When tetragonal PbY₂O₂ (space group I4/mmm, #139) is calculated with r2SCAN, the formation energy per atom is -2.80 eV/atom.
We ran the study of adsorption in the RPA (on RPBE's orbitals and structures) on the (110) surface of W7Mo (space group Im-3m) (sites: 2) and found that its RPA energy of CO bound to a single surface atom minus that at its lowest-energy other site is 0.19 eV.
When orthorhombic Rb₃AuSn₄ (space group Pmmn, #59) is calculated with r2SCAN, the cell volume per atom is 39.8 A^3/atom.
When orthorhombic Zr₅Ge₄ (space group Pnma, #62) is calculated with r2SCAN, the lowest E_f (antisite pair) is 4.25 eV.
When the (114) surface of Ru7IrO16 (space group Immm) is calculated with r2SCAN, the surface energy is 1.63 J m⁻².
We ran the study of a defect (r2SCAN, along one configuration coordinate) on a substitutional Sc impurity at the Ti site (Sc_Ti) in n = 3 Ruddlesden–Popper Sr₄Ti₃O₁₀ and found that its defect emission linewidth (FWHM) at T = 300 K is 0.66 eV and its Huang–Rhys parameter S of the defect center is 17.7.
We ran r2SCANh on La24Ga7SbO48 (space group Cm) and found that its formation energy per atom is -3.33 eV/atom.
When L10 FeNi (space group P4/mmm) is calculated with r2SCAN, the shear modulus μ is 83 GPa and the elastic modulus is 219 GPa.
We ran r2SCAN on MnNi14Al (space group P4/mmm) and found that its formation energy per atom is -0.13 eV/atom.
When tetragonal MnNi₇As₂ (space group I4/mmm, #139) is calculated with r2SCAN, the formation energy per atom is -0.18 eV/atom.
We ran r2SCAN on orthorhombic Mn₆Co₅Al (space group Cmmm, #65) and found that its bulk modulus B0 is 78 GPa.
When cubic InAs (space group F-43m, #216) is calculated with r2SCAN, the cell volume per atom is 28.5 A^3/atom. Experiment gives it a volume of 27.79 Å³/atom (diffraction).
When Mo2O3 (space group R-3c) is calculated with r2SCAN+U, the shear modulus μ is 59 GPa and the elastic modulus is 161 GPa.
We ran r2SCAN on the tetragonal Sr₂CuO₂Se (001) surface (space group P4/mmm, #123) and found that its vacuum work function is 5.44 eV.
When Cs₂AgSbCl₆ double perovskite (space group Fm-3m, #225) is calculated with G0W0 with the Bethe-Salpeter equation (from r2SCAN) (remark: estimated for the indirect exciton, with the direct one at 3.40 eV), the computed Eg^opt (G0W0+BSE) is 2.23 eV.
When orthorhombic ZnBeO₂ (space group Pna2₁, #33) is calculated with a search for surface states (r2SCAN) (remark: may differ on a face or cut of like energy), the computed combined extension of occupied and unoccupied surface states into the gap is 0.24 eV, the computed extension of filled surface states into the gap from the valence band edge is 0.24 eV and the computed intrusion of empty surface bands into the bulk gap is 0.00 eV.